Calculated properties

wurtzite-stannite MgCu2SiS4; r2SCANh; computed bandgap energy 2.97 eV [experiment: band gap 3.2 eV (orthorhombic)]
monoclinic Li5SiN3 in C2/m; DFT-PBE; volume 8.9 Å^3/atom
Co2Si-type Fe2P, transition: Curie; DFT-r2SCAN; magnetic disordering energy 109 meV per spin; ratio of spin-disordered to spin-ordered local moment magnitude 108 %; change in pressure from ordered to disordered local moments 2.3 GPa
Mn2Ge3O8 in C2/m; r2SCAN+U+rVV10; maximum local moment m_max 4.18 μ_B; Js 0.00 T; ferromagnetic stabilization energy relative to the lowest competing magnetic order -3 meV per magnetic atom
tetragonal Fe2Rb3Cs4F11 in I4/mmm; r2SCAN+U; mass per unit volume 4.45 g/cm³; decomposition energy ΔEd (compound minus competing phases) 7 meV per atom
tetragonal ZnGdSi in I-4m2; DFT-r2SCAN; volume 20.0 Å^3/atom
La2CuSbS5 in Ima2; DFT-HSE06; computed bandgap energy 2.39 eV [experiment: band gap 2.06 eV]
monoclinic WLiRbO4 in Cc; DFT-r2SCAN; ion-clamped dielectric constant (r²SCAN) 2.51
CsVF3 in Pm-3m; r2SCAN+U; mass per unit volume 5.09 g/cm³
monoclinic FePO4 in C2/c; r2SCAN+U; formation energy from the elements -2.19 eV per atom [experiment: FePO4 (phase not stated): formation enthalpy -299.6 kcal/mol (298 K)]
CsTbS2 in I4/mcm; DFT-r2SCAN; mass per unit volume 4.45 g/cm³
tetragonal Al4LaCa2B12 in P4/mmm; DFT-PBE; magnetic moment 0.00 μB per atom
cubic CaO2 in Pa-3; DFT-r2SCAN; ion-clamped dielectric constant (r²SCAN) 3.02
orthorhombic Be2SiO4 in Pmn21; DFT-HSE06; formation energy from the elements -2.82 eV per atom [experiment: Be2SiO4 (phenacite, R-3): formation enthalpy -2149.3 kJ/mol, or -3.1823 eV/atom (298 K)]
spinel CdLu2S4; DFT-r2SCAN; computed bandgap energy 1.56 eV [experiment: band gap 2.5 eV (powder, 300 K, optical)]
hexagonal SnCuMn in P63mc; DFT-r2SCAN; volume 17.7 Å^3/atom
trigonal Ta2CaO6 in P-31m, spin-restricted; DFT-PBE; formation energy from the elements -2.99 eV per atom
orthorhombic Fe2Sr2O5 in Fdd2; r2SCAN+U; mass per unit volume 4.79 g/cm³
monoclinic Tl8Rb2S5 in C2; r2SCAN+rVV10; magnetic moment 0.00 μB per atom
orthorhombic Ir4CaLiB4 in F222; DFT-r2SCAN; mass per unit volume 10.02 g/cm³; decomposition energy ΔEd (compound minus competing phases) 1 meV per atom; cohesive energy per atom 6.30 eV per atom; density of states at the Fermi energy 0.16 per eV per atom
monoclinic CrCoLa2O6 in P21/c; DFT-r2SCAN; maximum local moment m_max 2.34 μ_B; Js 0.31 T; ferromagnetic stabilization energy relative to the lowest competing magnetic order 26 meV per magnetic atom
elpasolite AlLiNa2H6; DFT-PBE; mass per unit volume 1.44 g/cm³; cohesive energy per atom 2.30 eV per atom [experiment: density 1.405 g/cm³]
monoclinic Ti2Lu5LiO12 in P21/c; r2SCANh; formation energy from the elements -3.60 eV per atom
orthorhombic AuRbO2 in Cmcm; DFT-HSE06; volume 22.1 Å^3/atom [experiment: volume 20.89 Å³/atom (diffraction)]